DFT results

Crystal & Symmetry & Case & Method & Remark & Result & observed \\
\hline
orthorhombic K$_2$Cu$_2$SnTe$_4$ (potassium copper tin telluride) & Fmm2, no. 42 & - & r2SCAN+rVV10 & - & bulk modulus B$_0$ 28 GPa & - \\
orthorhombic NaNi$_3$O$_5$ (sodium nickel oxide) & Pnma, no. 62 & - & r²SCAN & - & E$_f$ -1.2 eV per atom & - \\
cubic Ba1 Ni1 O6 Sr1 W1 & F$\bar{4}$3m, no. 216 & - & r2SCAN+U & - & magnetic moment per atom 0.0 μB/atom & - \\
triclinic NiIn$_{18}$Mo$_2$O$_{36}$ (nickel indium molybdenum oxide) & P1, no. 1 & - & r2SCANh & the magnetic order is undecided & magnetic moment per atom 0.0 μB/atom & - \\
Ruddlesden–Popper Ba$_3$Sn$_2$O$_7$ & - & - & r2SCAN+rVV10, averaged at 300 K & - & average effective mass of holes 3.25 m0 & - \\
hexagonal Ta$_4$Co$_3$ intermetallic & P6/mmm, no. 191 & without spin polarization & r²SCAN & - & shear modulus 132 GPa; modulus of elasticity in tension 335 GPa & - \\
pyrochlore In$_2$Ir$_2$O$_7$ & - & - & r2SCAN+rVV10 & - & max. atomic moment 0.47 Bohr magnetons; saturation magnetisation μ_0M_s 0.19 T; absolute DOS spin polarization at E$_F$ 100 %; energy of the lowest non-ferromagnetic order relative to the ferromagnetic state 22 meV per magnetic atom & - \\
α-Cs2MoO4 & Pnma & - & r2SCAN+rVV10 & - & E$_f$ -2.3 eV per atom & formation enthalpy = -2.242 eV/atom (298.15 K, solution calorimetry) \\
tetragonal InAlSb$_2$ (indium aluminum antimonide) & P$\bar{4}$m2, no. 115 & - & r2SCAN+rVV10 & - & energy cost of the most favourable interchange of two atoms of different species -0.04 eV & - \\
orthorhombic Ta$_4$NbRh intermetallic & Cmmm, no. 65 & - & r²SCAN & - & E$_f$ -0.2 eV per atom & - \\
tetragonal Be4 Se1 Te3 & P$\bar{4}$m2, no. 115 & - & r²SCAN & - & ρ$_{calc}$ 4.87 g cm⁻³; decomposition energy ΔE$_d$ (compound minus competing phases) 28 meV/atom; cohesive energy E$_c$ 3.62 eV per atom & - \\
cubic MgCd$_3$Se$_4$ (magnesium cadmium selenide) & P$\bar{4}$3m, no. 215 & - & a search for surface states (r2SCAN+rVV10) & - & computed in-gap extent of unoccupied surface states below the bulk CBM 0.00 eV; computed in-gap extent of occupied surface states above the bulk VBM 0.08 eV; computed combined extension of occupied and unoccupied surface states into the gap 0.08 eV & - \\
double perovskite LiBa$_2$ReO$_6$ & Fm$\bar{3}$m, no. 225 & - & r2SCAN+rVV10 & - & atomic volume 13 Å³ per atom & - \\
CrGe & P213 & - & r²SCAN & - & max. atomic moment 2.66 Bohr magnetons; saturation magnetisation μ_0M_s 0.00 T; absolute DOS spin polarization at E$_F$ 0.00 %; energy of the lowest non-ferromagnetic order relative to the ferromagnetic state -82 meV per magnetic atom & - \\
BaZn2Sb2 & Pnma & (201) surface & r2SCAN+rVV10 & - & specific surface energy 0.7 J m⁻² & - \\
monoclinic Er$_3$Zn$_7$Ga$_4$ intermetallic & C2/m, no. 12 & - & r²SCAN & - & shear modulus 57 GPa; modulus of elasticity in tension 142 GPa & - \\
cubic Mn$_5$PdS$_8$ (manganese palladium sulfide) & F$\bar{4}$3m, no. 216 & - & r²SCAN & - & atomic volume 18 Å³ per atom & - \\
cubic spinel CuIn$_5$S$_8$ & - & - & DD-r2SCANH with spin-orbit coupling & - & computed band-gap energy 1.2 eV & CuIn5S8 (alloy, Fd-3m): band gap = 1.3 eV (optical absorption) \\
trigonal Ca$_3$Ag$_2$Zn$_2$P$_4$ (calcium silver zinc phosphide) & P$\bar{3}$m1, no. 164 & - & r²SCAN & - & computed band-gap energy 0.0 eV & - \\
scheelite-type barium molybdate & - & - & r2SCAN+U & - & shear modulus 26 GPa; modulus of elasticity in tension 68 GPa & - \\
B2 MnNi & Pm-3m & (110) surface & r²SCAN & - & E$_{ad}$ of O using r²SCAN -0.77 eV; E$_{ad}$ of C using r²SCAN 2.19 eV; carbon adsorption energy minus oxygen adsorption energy with the r2SCAN meta-GGA functional 2.96 eV & - \\
tetragonal B1 Cl15 Li2 Zr6 & I4/mmm, no. 139 & - & r2SCAN+rVV10 & - & magnetic moment per atom 0.0 μB/atom & - \\
Mn3Co3Ga2 & R3m & (11-20) surface & RPBE & - & E$_{ads}$(H) from RPBE -0.72 eV; *OH adsorption energy ΔE from RPBE -0.70 eV; ΔE(*H) − ΔE(*OH) (GGA-RPBE) -0.01 eV & - \\
trigonal SrRe$_2$O$_8$ (strontium perrhenate) & P$\bar{3}$m1, no. 164 & - & r²SCAN & - & shear modulus 10 GPa; modulus of elasticity in tension 25 GPa & - \\
tetragonal Sc$_3$MgRu$_2$ intermetallic & P4/mmm, no. 123 & - & r2SCAN, quasi-harmonic to first order & - & direction-averaged linear expansion coefficient α$_L$(300 K) computed with the r2SCAN functional 9.6 ×10⁻⁶ K⁻¹; mean α$_L$ (r²SCAN, 300–1000 K) 10.1 ×10⁻⁶ K⁻¹; Grüneisen γ (300 K, r²SCAN) 1.08; r2SCAN thermal pressure coefficient at room temperature 2.24 MPa/K & - \\
monoclinic Cl2 F1 Ho1 & C2/c, no. 15 & - & HSE06 & 4f levels left out & computed minimum direct band gap 6.32 eV & - \\
La4Ga2Sn5 & P2/m & - & r²SCAN & - & magnetic moment per atom 0.0 μB/atom & - \\
orthorhombic Cs$_2$Se$_3$ (cesium selenide) & Cmc2$_1$, no. 36 & - & r2SCAN+rVV10 & - & atomic volume 37 Å³ per atom & volume = 37.86 Å³/atom (diffraction) \\
orthorhombic ZrNb$_3$C (zirconium niobium carbide) & Pnma, no. 62 & - & LDA & - & magnetic moment per atom 0.0 μB/atom & - \\
tetragonal Cr$_8$Hf$_7$MoF$_{48}$ (chromium hafnium molybdenum fluoride) & I4/mmm, no. 139 & - & r2SCAN+U & - & E$_f$ -3.4 eV per atom & - \\
tetragonal CuZn$_2$GaTe$_4$ (copper zinc gallium telluride) & I$\bar{4}$2m, no. 121 & - & r²SCAN & - & ε$_∞$ (r2SCAN) 9.43 & - \\
Cd2Mn3O8 & C2/m & (100) surface & r2SCAN+U & - & ΔE_H* (anion site) -0.58 eV & - \\